crystal & symmetry & system & method & remark & result & lab value \\
\hline
hexagonal caesium sulfide (Cs2S) & P63/mmc, No. 194 & - & PBE+D3 & - & bulk modulus 17 GPa & Cs2S (Pnma): bulk modulus 6.7 GPa \\
Sr2ZrSnO6 & I4/m & +2.25% biaxial strain in the (001) plane, other dimensions held & r²SCAN & - & mean electron effective mass 0.50 electron masses & - \\
A15 V3Al & - & - & PBEsol & - & density of states within about 0.2 eV of the Fermi level 1.899 states/eV per atom & - \\
orthorhombic TiNbGe2Si2 & F222, No. 22 & - & PBEsol & - & longest distance from Ge to its first shell of neighbours 2.847 Å & - \\
In2LiGe & F-43m & - & PBEsol & - & formation energy -0.03 eV per atom & - \\
tetragonal PtPbSeTe & P4/mmm, No. 123 & - & r²SCAN & doubtful & mean Fermi velocity 9.559 10⁵ m/s & - \\
15R-zinc sulphide & - & - & PET-OMat-S (machine-learned potential) & - & volume 20.2 Å³ per atom & volume 19.85 Å³/atom (15-layer polytype, diffraction) \\
orthorhombic AuIn3 & Immm, No. 71 & at the lattice parameters of CuIn3 & r²SCAN+rVV10 & - & density of states within about 0.2 eV of the Fermi level 0.335 states/eV per atom & - \\
Ag3CuAl8 & C222 & +1.6% biaxial strain in the (001) plane & r²SCAN & doubtful & energy relative to the unstrained cell 3.905 meV/atom & - \\
Sc3AlN4 & P4/mmm & - & r²SCAN & - & bulk modulus 217 GPa & - \\
tetragonal Fe5Co2Pt2Pd & P4/mmm, No. 123 & - & PET-OMat-S (machine-learned potential) & - & elastic constant C44 104.6 GPa; Poisson's ratio (Hill average) 0.310; longitudinal speed of sound in a polycrystal 4.985 km/s; transverse speed of sound in a polycrystal 2.614 km/s; elastic Debye temperature 370.6 K & - \\
hexagonal antimony (Sb) & P6/mmm, No. 191 & - & PBEsol & - & density of states within about 0.2 eV of the Fermi level 0.548 states/eV per atom; mean Fermi velocity 15.33 10⁵ m/s & - \\